DFT results

MgCl2 (Ibam) by PBEsol → effective mass of electrons 0.40 m_0
Ni4As3Bi (Pmm2, #25) by PBEsol → D(E) averaged from about 0.2 eV below to about 0.2 eV above E_F 0.643 states/eV per atom
orthorhombic SiSe2 (Ibam), +1.5% biaxial strain in the (100) plane by PET-OMat-S+D3(BJ) (machine-learned potential) → mean atomic volume 28 Å3/atom; vs experimental value: unstrained SiSe2 (Ibam): volume 28.25 Å³/atom (diffraction)
Ni2Rb2Si2O7 (P-31m, #162) by r2SCAN → net magnetization 0.0 μB per atom
MgCdZn2S4 (P3m1), -1.5% uniaxial strain along [0001] by PBEsol → a 3.930 Å, unit-cell parameter c 12.69 Å, calculated density 3.869 g/cm3, mean distance to the closest neighbouring atom 2.356 Å, minimum first-shell coordination distance d_min of S 2.306 Å, maximum distance from S to its first-shell neighbors 2.501 Å
ordered In0.5Ga0.5Bi (P3m1, #156) by PET-OMat-S (machine-learned potential) → formation energy from the elements 0.1 eV per atom
HfTiGe2O8 (I-4m2) by LDA (remark: doubtful: it includes the strain energy of another functional's geometry) → formation energy from the elements -2.7 eV per atom
PdFeAs2Se2 (P2_1, #4), at 2.5 gigapascals by PBEsol (remark: doubtful) → effective mass of electrons 1.02 m_0